First-principles data

Cr₂Te₄O₁₁ (P2₁/c, No. 14) by r2SCAN+U => volume 15.1 Å³ per atom [experiment: volume 14.93 Å³/atom (diffraction)]
ordered Mg₀.₅Cd₀.₅Te₀.₂₅S₀.₇₅ (Pmc2₁, No. 26) by r2SCAN+rVV10 => calculated band gap 1.51 eV
GaV2O4 (I41/amd) by r2SCAN+U => density 5.32 g/cm³, energy above competing phases -59 meV/atom
K2P2S6 (Immm) by r2SCAN+rVV10 => density 2.19 g/cm³, energy above competing phases -46 meV/atom, cohesive energy 3.54 eV/atom
Cs₄Cu₃(SeO₃)₄ (P1̄, No. 2) by r2SCAN+rVV10 => calculated least direct gap 1.33 eV
cubic dicalcium stannide by GGA-PBE => net magnetic moment 0.00 μB per atom
RbAg₂VS₄ (Ama2, No. 40) by r2SCAN+rVV10 => formation energy -0.79 eV per atom
half-Heusler MnPdSb, transition: Curie by PBE force theorem, mean field => mean-field Curie temperature by the force theorem 711 K
K13Fe4O17 (P-1) by r2SCAN+U (remark: the magnetic order is undecided) => largest atomic moment 2.32 μB, magnetisation 0.21 T, lead of parallel spins over the best other order 1 meV per magnetic atom
Np3Ir2Ga9 (Imm2) by r²SCAN => net magnetic moment 0.00 μB per atom
NH6B (Pmn21) by GGA-PBE => net magnetic moment 0.00 μB per atom
TlLaOSe (P3̄m1, No. 164) by r²SCAN => density 7.08 g/cm³, energy above competing phases 11 meV/atom, cohesive energy 5.13 eV/atom
KPb₂BiO₆ (C2/m, No. 12) by r2SCAN+rVV10 => density 6.48 g/cm³, energy above competing phases 132 meV/atom, cohesive energy 3.82 eV/atom
Cu₄Ga (I4/m, No. 87) by r²SCAN => net magnetic moment 0.00 μB per atom
Mn₄PBr₅ (C2/m, No. 12) by r2SCAN+U+rVV10 => density 4.53 g/cm³, energy above competing phases -57 meV/atom
Mg3SbAs (R3m) by r2SCAN+rVV10 => volume 26.3 Å³ per atom